Simulation summary

We ran QSGW with the vertex on Ba3Bi2TeO9 in P-3c1 (on the r2SCAN structure) and found that its calculated smallest valence-to-conduction band separation at the same k-point is 4.48 eV.

When cristobalite-type BPO4 (using the r²SCAN-relaxed structure) is calculated with DD-r2SCANH, the calculated band gap is 12.11 eV.

We ran vdW-DF-cx on K2Cd(CN)4 in Fd-3m and found that its K0 is 15 GPa.

When MgAl2O4 spinel in Fd-3m, cubic is calculated with HSE, the lattice parameter a is 8.077 Å. In experiments on MgAl2O4 (Fd-3m), a = 8.083 Å (face-centred cubic).

We ran PBE+D3 on rocksalt RbF in Fm-3m, cubic and found that its electronic dielectric constant is 2.09. Experiment gives it an electronic permittivity of 1.926.

We ran r2SCAN0 on EuGa2Se4 in Fddd, orthorhombic and found that its magnetic moment per atom is 0.00 μB/atom.

When CdCl2-type NiI2 is calculated with r²SCAN, the spin magnetic moment of Ni is 1.42 μB. Experimentally, NiI2 (R-3m) has an ordered moment of 1.6 μB (for Ni, 4.2 K, neutron diffraction).

When EuVO4 in I4_1/amd, tetragonal is calculated with r²SCAN, the spin magnetic moment of Eu is 5.95 μB.